With DFT-PBE, we obtain for In4BAsSb4 in R3m, rhombohedral a density of 5.451 g cm⁻³, a mean distance to the closest neighbouring atom of 2.645 angstrom, a lattice parameter along the a axis of 4.446 angstrom, a lattice parameter c of 55.09 angstrom and a mean bond length between the B site and its 4 nearest neighbours of 2.557 angstrom. Experiment gives Cu3AsS3 (I-43m) a density of 4.5 g/cm³ (approximate). Calculations on Cu3AsS3 in R3c, rhombohedral with DFT-PBEsol yield a density of 5.038 g cm⁻³, a mean distance to the closest neighbouring atom of 2.229 angstrom, a lattice parameter along the a axis of 10.19 angstrom, a lattice parameter c of 7.951 angstrom and a mean bond length between the Cu site and its 3 nearest neighbours of 2.231 angstrom. With PBE+D3(BJ), we obtain for ordered GaSe0.75S0.25 in P3m1, trigonal a density of 4.812 g cm⁻³, a mean distance to the closest neighbouring atom of 2.436 angstrom, a lattice parameter along the a axis of 3.730 angstrom, a lattice parameter c of 15.69 angstrom and a mean bond length between the Ga site and its 4 nearest neighbours of 2.443 angstrom. With DFT-PBE, we obtain for Ti3VGe4Si4 in Imm2, orthorhombic a density of 5.522 g cm⁻³, a mean distance to the closest neighbouring atom of 2.654 angstrom, a lattice parameter along the a axis of 4.645 angstrom, a length of lattice vector b of 9.264 angstrom, a lattice parameter c of 8.349 angstrom and a mean bond length between the Ti site and its 10 nearest neighbours of 2.731 angstrom. Calculations on PbSnSbCl in Amm2 with rev-vdW-DF2 yield a density of 6.636 g cm⁻³, a mean distance to the closest neighbouring atom of 3.021 angstrom, a lattice parameter along the a axis of 3.548 angstrom, a length of lattice vector b of 4.834 angstrom, a lattice parameter c of 14.10 angstrom and a mean bond length between the Cl site and its 4 nearest neighbours of 2.999 angstrom. With DFT (r2SCAN), we obtain for Mg2CdWTe6 in Imm2, orthorhombic a density of 4.807 g cm⁻³, a mean distance to the closest neighbouring atom of 2.680 angstrom, a lattice parameter along the a axis of 8.506 angstrom, a length of lattice vector b of 8.807 angstrom, a lattice parameter c of 10.24 angstrom and an avg. 1NN shell distance (Te site) of 2.883 angstrom. Experiment gives unstrained Cs2LiYCl6 (Fm-3m) a density of 3.31 g/cm³. Calculations on elpasolite Cs2LiYCl6 (under uniaxial strain of +1% in the [110] direction) with DFT (r2SCAN) yield a density of 3.286 g cm⁻³, a mean distance to the closest neighbouring atom of 2.835 angstrom, a shortest Y nearest-neighbour distance of 2.634 angstrom, a maximum first-shell bond length around yttrium of 2.637 angstrom and a mean transverse normal strain of -0.260 %. With DFT-PBEsol, we obtain for FeCSe3 in R-3c, rhombohedral a density of 6.314 g cm⁻³, a mean distance to the closest neighbouring atom of 1.971 angstrom, a lattice parameter along the a axis of 5.758 angstrom, a lattice parameter c of 16.75 angstrom and an avg. 1NN shell distance (Se site) of 1.865 angstrom. Calculations on ordered Cd0.5Hg0.25Zn0.25Te in P3m1, trigonal (P3m1 site ordering, fraction of unlike pairs = 30%) with DFT (r2SCAN) yield a density of 6.176 g cm⁻³, a mean distance to the closest neighbouring atom of 2.770 angstrom, a lattice parameter along the a axis of 4.549 angstrom and a lattice parameter c of 30.04 angstrom. In experiments on TaC (NaCl type, Fm-3m), the density is 14.5 g/cm³ (X-ray density). With DFT-PBEsol, we obtain for TaC in P63/mmc, hexagonal (starting from the wurtzite structure) a density of 12.45 g cm⁻³, a mean distance to the closest neighbouring atom of 2.129 angstrom, a lattice parameter along the a axis of 3.688 angstrom, a lattice parameter c of 4.370 angstrom and a shortest Ta–X distance (X any atom) of 2.129 angstrom. Experimentally, PbTiO3 (P4mm) has a density of 7.999 g/cm³ (tetragonal, single crystal) and a = 3.9 Å (tetragonal perovskite, ceramic, 300 K, powder XRD). Calculations on tetragonal perovskite PbTiO3 with DFT-PBE yield a density of 7.163 g cm⁻³, a mean distance to the closest neighbouring atom of 1.993 angstrom, a lattice parameter along the a axis of 3.842 angstrom, a lattice parameter c of 4.760 angstrom and a mean bond length between the Pb site and its 12 nearest neighbours of 2.930 angstrom. With DFT-PBE, we obtain for ordered Sn0.5Ge0.25Si0.25O2 in I-4, tetragonal a density of 6.159 g cm⁻³, a mean distance to the closest neighbouring atom of 1.798 angstrom, a lattice parameter along the a axis of 4.791 angstrom, a lattice parameter c of 10.95 angstrom and a mean bond length between the Sn site and its 8 nearest neighbours of 2.234 angstrom. With DFT-PBE, we obtain for TiSi3O8 in Pmm2 a density of 4.135 g cm⁻³, a mean distance to the closest neighbouring atom of 1.796 angstrom, a lattice parameter along the a axis of 6.134 angstrom, a length of lattice vector b of 6.142 angstrom, a lattice parameter c of 5.545 angstrom and a mean bond length between the Ti site and its 6 nearest neighbours of 1.924 angstrom. Experimentally, ZnSe (sphalerite, F-43m) has a density of 5.28 g/cm³. Calculations on 4H-ZnSe with DFT-PBEsol yield a density of 5.348 g cm⁻³, a mean distance to the closest neighbouring atom of 2.440 angstrom, a lattice parameter along the a axis of 3.983 angstrom, a lattice parameter c of 13.05 angstrom and a mean bond length between the Se site and its 4 nearest neighbours of 2.442 angstrom. With DFT-PBE, we obtain for W3Ta in P2/m a density of 18.35 g cm⁻³, a mean distance to the closest neighbouring atom of 2.774 angstrom, a lattice parameter along the a axis of 2.786 angstrom, a length of lattice vector b of 4.540 angstrom, a lattice parameter c of 5.323 angstrom and an angle between the a and c axes of the conventional cell of 100.1 degrees. When PbZrO3 (Pbam) is measured, the density is 8.3 g/cm³. Calculations on PbZrO3 in P4mm with rev-vdW-DF2 (remark: doubtful) yield a density of 7.846 g cm⁻³ and a lattice parameter c of 4.266 angstrom. Measurements on NbGe2 (CrSi2 type, P6222) find a density of 8.2 g/cm³ (x-ray density). With DFT-PBEsol, we obtain for NbGe2 in I4/mmm a density of 8.260 g cm⁻³, a mean distance to the closest neighbouring atom of 2.753 angstrom, a lattice parameter along the a axis of 3.362 angstrom, a lattice parameter c of 8.474 angstrom and a mean bond length between the Nb site and its 10 nearest neighbours of 2.772 angstrom. Calculations on LuAg2MnO4 in C2/m, monoclinic with DFT-PBE yield a density of 7.479 g cm⁻³, a mean distance to the closest neighbouring atom of 2.050 angstrom, a lattice parameter along the a axis of 12.59 angstrom, a length of lattice vector b of 3.306 angstrom, a lattice parameter c of 5.479 angstrom and an angle between the a and c axes of the conventional cell of 97.26 degrees. Calculations on ordered Al0.5Ga0.5PSe4 in C2, monoclinic with DFT-PBEsol yield a density of 4.405 g cm⁻³, a mean distance to the closest neighbouring atom of 2.260 angstrom, a lattice parameter along the a axis of 8.806 angstrom, a length of lattice vector b of 8.313 angstrom, a lattice parameter c of 8.141 angstrom and an angle between the a and c axes of the conventional cell of 90.11 degrees. With DFT-PBEsol, we obtain for CSi5 in P3m1, trigonal a density of 2.546 g cm⁻³, a mean distance to the closest neighbouring atom of 2.125 angstrom, a lattice parameter along the a axis of 3.571 angstrom, a lattice parameter c of 9.004 angstrom and a mean bond length between the C site and its 4 nearest neighbours of 2.076 angstrom. With PBE+D3(BJ), we obtain for NbReSe2Te2 in P3m1, trigonal a density of 8.577 g cm⁻³, a mean distance to the closest neighbouring atom of 2.618 angstrom, a lattice parameter along the a axis of 3.485 angstrom, a lattice parameter c of 12.74 angstrom and a mean bond length between the Re site and its 6 nearest neighbours of 2.614 angstrom. Calculations on AgCu2Sb in F-43m with DFT (r2SCAN) yield a density of 8.920 g cm⁻³, a mean distance to the closest neighbouring atom of 2.784 angstrom, a lattice parameter along the a axis of 6.428 angstrom and a mean bond length between the Sb site and its 8 nearest neighbours of 2.784 angstrom. Calculations on K3AgCr2O8 in P-3m1 with DFT-PBEsol yield a density of 3.483 g cm⁻³, a mean distance to the closest neighbouring atom of 1.917 angstrom, a lattice parameter along the a axis of 5.791 angstrom, a lattice parameter c of 7.503 angstrom and a mean bond length between the Ag site and its 6 nearest neighbours of 2.337 angstrom. With DFT-PBEsol, we obtain for Gd2AsO2 in I4/mmm, tetragonal a density of 7.682 g cm⁻³, a mean distance to the closest neighbouring atom of 2.451 angstrom, a lattice parameter along the a axis of 3.776 angstrom, a lattice parameter c of 12.78 angstrom and a mean bond length between the As site and its 20 nearest neighbours of 3.577 angstrom. With DFT-PBE, we obtain for ordered Ta0.5Nb0.5P in P3m1, trigonal a density of 7.128 g cm⁻³, a mean distance to the closest neighbouring atom of 2.418 angstrom, a lattice parameter along the a axis of 3.425 angstrom, a lattice parameter c of 7.701 angstrom and a mean bond length between the P site and its 4 nearest neighbours of 2.436 angstrom. With DFT-PBEsol, we obtain for GaAlC in F-43m, cubic a density of 4.447 g cm⁻³, a mean distance to the closest neighbouring atom of 2.362 angstrom, a lattice parameter along the a axis of 5.456 angstrom and a mean bond length between the Ga site and its 4 nearest neighbours of 2.362 angstrom. In experiments on SiO2 (amorphous, fused quartz fiber) at ambient pressure, the density is 2.2 g/cm³. Calculations on SiO2 in Ima2, orthorhombic (pressure: 8 GPa) with DFT-PBEsol yield a density of 2.682 g cm⁻³, a mean distance to the closest neighbouring atom of 1.612 angstrom, a shortest O nearest-neighbour distance of 1.606 angstrom, a maximum first-shell bond length around oxygen of 1.625 angstrom and a (V − V0)/V0 of -31.89 %. Calculations on L12 Cu3Ag in Pm-3m, cubic (+1% equibiaxial strain in (001)) with DFT (r2SCAN) yield a density of 9.501 g cm⁻³, a mean distance to the closest neighbouring atom of 2.632 angstrom, a shortest Cu nearest-neighbour distance of 2.632 angstrom, a maximum first-shell bond length around copper of 2.664 angstrom and a relative change in the (001) interplanar spacing of -1.438 %. Calculations on ordered NbAs0.25P0.75 in Cc, monoclinic (Cc site ordering, fraction of unlike pairs = 50%) with DFT-PBE yield a density of 6.834 g cm⁻³, a mean distance to the closest neighbouring atom of 2.548 angstrom, a lattice parameter along the a axis of 9.550 angstrom, a length of lattice vector b of 9.550 angstrom, a lattice parameter c of 6.226 angstrom and an angle between the a and c axes of the conventional cell of 112.6 degrees. Experiment gives Zr2Ni (I4/mcm) a density of 7.234 g/cm³ (single crystal, 293 K) and a = 6.483, c = 5.267 Å (CuAl2 (C16) type, 298 K). Calculations on Zr2Ni in I4/mcm, tetragonal with DFT-PBEsol yield a density of 7.559 g cm⁻³, a mean distance to the closest neighbouring atom of 2.673 angstrom, a lattice parameter along the a axis of 6.423 angstrom, a lattice parameter c of 5.137 angstrom and a mean bond length between the Ni site and its 10 nearest neighbours of 2.694 angstrom. With DFT-PBEsol, we obtain for FePtCo6 in Cmcm, orthorhombic a density of 11.24 g cm⁻³, a mean distance to the closest neighbouring atom of 2.465 angstrom, a lattice parameter along the a axis of 7.111 angstrom, a length of lattice vector b of 10.02 angstrom, a lattice parameter c of 5.014 angstrom and a mean bond length between the Co site and its 12 nearest neighbours of 2.509 angstrom. Calculations on BiScAl2O6 in I-42m, tetragonal with DFT-PBEsol yield a density of 6.701 g cm⁻³, a mean distance to the closest neighbouring atom of 1.965 angstrom, a lattice parameter along the a axis of 5.190 angstrom, a lattice parameter c of 7.432 angstrom and a mean bond length between the Bi site and its 8 nearest neighbours of 2.510 angstrom.